DFT results

We ran TASK on CSe2 (space group P4_2/mnm) (remark: doubtful) and found that its effective mass of electrons is 1.59 m0.
We ran PBEsol on anticotunnite Li2O (+3% biaxial strain parallel to (100)) and found that its directionally averaged hole effective mass (harmonic mean) is 1.514 m0, its elastic strain energy is 5.634 meV per atom and its ⟨σ∥⟩ (tension positive) is 4.266 GPa.
When Sr6TeS4Se (space group C2/m) (at 1 GPa) is calculated with vdW-DF-C09, the theoretical energy band gap is 2.12 eV.
When IrNi2Cu2Al5 (space group P4mm) is calculated with vdW-DF-cx, the average volume per atom is 12.6 Å^3/atom.
We ran r2SCAN+D3(BJ) on C2H9N11O8 (space group C2/c) (at a pressure of 1.5 GPa) and found that its frequency of the lowest Γ-point optical mode (negative values denote imaginary frequencies) is 46.22 cm⁻¹.
We ran PBEsol on PdGe2 (space group Cmce) (uniaxially strained by +4.5% along [001], zero transverse strain) and found that its density of states N(E) averaged over approximately EF ± 0.4 eV is 0.374 states/eV per atom, its elastic strain energy is 18.69 meV per atom and its stress along the uniaxial loading direction (positive for tension) is 7.271 GPa.
Measurements on unstrained CoFe (Pm-3m) find an ordered moment of 2.9 μB (for Fe). We ran PBEsol on CoFe (space group C2/m) (+1.5% biaxial strain parallel to (001)) and found that its density of states N(E) averaged over approximately EF ± 0.2 eV is 1.804 states/eV per atom, its average vF is 2.242 10⁵ m/s, its degree of spin polarisation around EF is 26.07 %, its maximum local spin moment is 0.552 μB, its elastic strain energy is 6.259 meV per atom and its ⟨σ∥⟩ (tension positive) is 6.661 GPa.
When BaSCl (space group C2/m) is calculated with PBEsol (remark: without LO-TO splitting), the highest phonon wavenumber at q = 0 (without LO–TO splitting) is 468 cm⁻¹.
When RhC6N6H3 (space group P-31m) (+1.2% biaxial strain parallel to (0001)) is calculated with PET-OMat-S (machine-learned potential), the average volume per atom is 14.1 Å^3/atom.
When CoPt6In (space group P4/mmm) is calculated with MACE-MPA-0 (machine-learned potential) (remark: not the ground state), the frequency of the lowest Γ-point optical mode (negative values denote imaginary frequencies) is 72.75 cm⁻¹.
When MgBeZn2O4 (space group I-42m) is calculated with MACE-MPA-0 (machine-learned potential), the Voigt–Reuss–Hill shear modulus is 55.14 GPa, the modulus of elasticity (Hill average) is 145.0 GPa, the C11 is 177.7 GPa, the C12 is 107.0 GPa, the C13 is 111.7 GPa and the C33 is 158.1 GPa.
We ran LDA on Ag6AlGa3 (space group Cm) (remark: doubtful: it includes the strain energy of another functional's geometry) and found that its enthalpy of formation is -0.03 eV/atom.
We ran HSE06 on SrMgAg2In2 (space group P-3m1) and found that its density of states N(E) averaged over approximately EF ± 0.2 eV is 0.371 states/eV per atom.
In the lab, USb2 (P4/nmm) shows an ordered moment of 1.9 μB (ZrSiS type, for U). We ran rVV10 on USb2 (space group P4/nmm) and found that its density of states N(E) averaged over approximately EF ± 0.4 eV is 1.924 states/eV per atom and its maximum local spin moment is 1.783 μB.
We ran WC on RbLi2YCl6 (space group R-3) and found that its theoretical energy band gap is 5.18 eV.
Measurements on C14H14N4O6 (P-1) find a volume of 9.08 Å³/atom (100 K, diffraction). When C14H14N4O6 (space group P-1) is calculated with HSE06+D3, the average volume per atom is 9.0 Å^3/atom.
When HfNbSiGe (space group P2_1/m) is calculated with PET-OMat-S (machine-learned potential), the Voigt–Reuss–Hill shear modulus is 71.95 GPa, the modulus of elasticity (Hill average) is 185.8 GPa, the ν (Hill average) is 0.291, the longitudinal wave speed cL in a polycrystal is 5.188 km/s, the transverse sound velocity vt of the polycrystalline aggregate is 2.817 km/s and the Debye temperature from elastic constants is 363.6 K.
When ZrI2 (space group R3m) is calculated with r2SCAN+D3(BJ), the cell parameter a is 3.801 angstrom, the length of lattice vector c is 22.24 angstrom, the ρ_calc is 6.178 g cm⁻³, the average nearest-neighbor distance is 2.929 angstrom and the shortest interatomic distance involving Zr is 2.929 angstrom.
When CaAgCl4 (space group I4/mcm) is calculated with SevenNet-l3i5 (machine-learned potential) (remark: without LO-TO splitting), the highest phonon wavenumber at q = 0 (without LO–TO splitting) is 242 cm⁻¹.
We ran SevenNet-l3i5+D3(BJ) (machine-learned potential) on InSeO3F (space group P-1) and found that its frequency of the lowest Γ-point optical mode (negative values denote imaginary frequencies) is 61.27 cm⁻¹.
When CoGe4 (space group P3_121) is calculated with r2SCAN+rVV10, the density of states N(E) averaged over approximately EF ± 0.4 eV is 0.221 states/eV per atom.
When Ga2BPAs2 (space group Imm2) is calculated with HSE06, the theoretical energy band gap is 1.07 eV.
We ran LDA on B2 TiRu (+2.25% shear deformation between [110] and [001]) and found that its density of states N(E) averaged over approximately EF ± 0.2 eV is 0.262 states/eV per atom and its average vF is 7.126 10⁵ m/s.
When TiCo7 (space group Fm-3m) (-2.25% biaxial strain in the (001) plane) is calculated with PBEsol+DMFT, the maximum long-time d-shell magnetic moment in the paramagnetic phase is 0.494 μB, the highest instantaneous on-site magnetic moment of the d electrons is 1.617 μB and the mass enhancement factor is 1.740.